Calculated properties

SnZnLa₆C₂ (P4/mmm) by GGA-PBEsol → ρ_calc 6.413 g/cc, ⟨dNN⟩ 2.771 Å, lattice constant a 5.129 Å, cell length c 10.25 Å, average of the 12 shortest interatomic distances from the Sn site 3.646 Å
YP (Fm3̄m) by GGA-PBEsol → ρ_calc 4.527 g/cc, ⟨dNN⟩ 2.801 Å, lattice constant a 5.603 Å, average of the 6 shortest interatomic distances from the P site 2.801 Å; vs lab value: density 4.32 g/cm³ (X-ray), a = 5.661 Å (X-ray diffraction)
Sn₂SeTe (R3̄m) by GGA-PBE → ρ_calc 6.088 g/cc, ⟨dNN⟩ 3.084 Å, lattice constant a 4.411 Å, cell length c 21.56 Å, average of the 6 shortest interatomic distances from the Sn site 3.118 Å
Zr₂LaNaO₆ (Fm3̄m) by GGA-PBE → ρ_calc 5.157 g/cc, average of the 6 shortest interatomic distances from the Zr site 2.069 Å
cubic perovskite CaCsF₃ (Pm3̄m), +2% equibiaxial strain in (001) by GGA-PBE → ρ_calc 3.850 g/cc, ⟨dNN⟩ 2.494 Å, d_min(F–first shell) 2.269 Å, longest F–neighbour distance in the first coordination sphere 2.338 Å, relative change in the (001) interplanar spacing -0.986 %
Pb₄SeTe₃ (P4/mmm) by r²SCAN → ρ_calc 7.973 g/cc, ⟨dNN⟩ 3.180 Å, lattice constant a 4.562 Å, cell length c 12.91 Å, average of the 6 shortest interatomic distances from the Pb site 3.227 Å
TiZrSr₂O₆ (I4/m) by GGA-PBEsol → ρ_calc 5.339 g/cc, ⟨dNN⟩ 2.099 Å, lattice constant a 5.619 Å, cell length c 8.085 Å, average of the 6 shortest interatomic distances from the Ti site 1.961 Å
FeNi2TeO6 (R3) by GGA-PBE → ρ_calc 6.047 g/cc, ⟨dNN⟩ 2.011 Å, lattice constant a 5.162 Å, cell length c 14.16 Å, average of the 6 shortest interatomic distances from the Fe site 2.090 Å
hexagonal close-packed Ru by GGA-PBEsol → ρ_calc 12.61 g/cc, ⟨dNN⟩ 2.630 Å, lattice constant a 2.692 Å, cell length c 4.243 Å, average of the 12 shortest interatomic distances from the Ru site 2.661 Å; vs lab value: density 12.36 g/cm³ (298 K, X-ray), a = 2.7, c = 4.28 Å (hcp, 298 K)
NiCd2ZnSe4 (Pm) by GGA-PBE → ρ_calc 5.388 g/cc, ⟨dNN⟩ 2.483 Å, lattice constant a 6.823 Å, length of lattice vector b 4.152 Å, cell length c 7.231 Å, lattice angle β of the conventional cell 90.37 °
Ni₂NbZr (Pm) by GGA-PBEsol → ρ_calc 8.267 g/cc, ⟨dNN⟩ 2.552 Å, lattice constant a 3.164 Å, length of lattice vector b 3.961 Å, cell length c 5.077 Å, lattice angle β of the conventional cell 107.8 °
Al₅W₂Ta₃ (P4/mmm) by GGA-PBEsol → ρ_calc 10.92 g/cc, ⟨dNN⟩ 2.773 Å, lattice constant a 2.773 Å, cell length c 20.67 Å, average of the 12 shortest interatomic distances from the Al site 2.824 Å
HfTaC₂ (P4/mmm) by GGA-PBEsol → ρ_calc 13.83 g/cc, ⟨dNN⟩ 2.254 Å, lattice constant a 3.196 Å, cell length c 4.508 Å, average of the 6 shortest interatomic distances from the Hf site 2.258 Å; vs lab value: Ta0.5Hf0.5C (alloy, rock salt, Fm-3m): density 13.6 g/cm³ (X-ray diffraction)
Ir₃TaO₈ (Cmmm) by GGA-PBE → ρ_calc 10.82 g/cc, ⟨dNN⟩ 1.999 Å, lattice constant a 6.519 Å, length of lattice vector b 6.628 Å, cell length c 6.290 Å, average of the 6 shortest interatomic distances from the Ir site 2.028 Å
Nb₂TiN₃ (P3̄m1) by GGA-PBEsol → ρ_calc 7.555 g/cc, ⟨dNN⟩ 2.149 Å, lattice constant a 3.034 Å, cell length c 7.601 Å, average of the 6 shortest interatomic distances from the Ti site 2.110 Å
B2 YMg, initial space group: Pmma by GGA-PBEsol → ρ_calc 3.540 g/cc, ⟨dNN⟩ 3.255 Å, lattice constant a 3.759 Å, shortest distance between magnesium and a neighbouring atom 3.255 Å; vs lab value: a = 3.79 Å (CsCl type, 298 K)